crystal  space group  system  functional  volume per atom [Å3/atom]  expt.
Y-Co-Sn compound Y4Co2Sn5  No. 12  -  DFT-PBEsol  22.5  -
Mo2Si (molybdenum silicide)  No. 162  +1.5% (0001) biaxial strain  DFT (r2SCAN)  17.8  -
La4GaSnGe4  P4/m  -  DFT-PBEsol  24.9  -
Mn-Ni-Au compound Mn2NiAu3  No. 65  -  DFT-PBEsol  14.8  -
C4HAs5  No. 14  -  r²SCAN+D3(BJ)  16.2  -
BaNbP2 (barium niobium phosphide)  No. 166  -  DFT-PBEsol  21.6  -
AgF2H  R-3m  at 8 GPa  DFT-PBEsol  10.2  -
K2BaIrO5 (potassium barium iridium oxide)  No. 71  at a pressure of 2 GPa  r²SCAN-L  15.5  -
MgCo2BiO6 (magnesium cobalt bismuth oxide)  No. 146  -2% (0001) biaxial strain  DFT-PBEsol  9.8  -
Ti-Mo-Pt compound Ti4MoPt3  No. 123  -  DFT-PBEsol  15.3  -
In2GaSe2S  No. 156  at a pressure of 1 GPa  SevenNet-l3i5+D3(BJ) (machine-learned potential)  26.1  -
Hg3ZnS2Se2  P3m1  -  LAK  27.5  -
CdHgSSe  Ima2  +3% biaxial strain in the (001) plane  PET-OMAD-S (machine-learned potential)  27.0  -
Y7LuC3N  No. 160  at a pressure of 3 GPa  r²SCAN+SOC  21.3  -
C18H16N4O2  No. 2  -  rVV10  8.9  volume 9.82 Å³/atom (293 K, diffraction)
lithium borocarbide  No. 194  -  DFT-PBEsol  7.5  -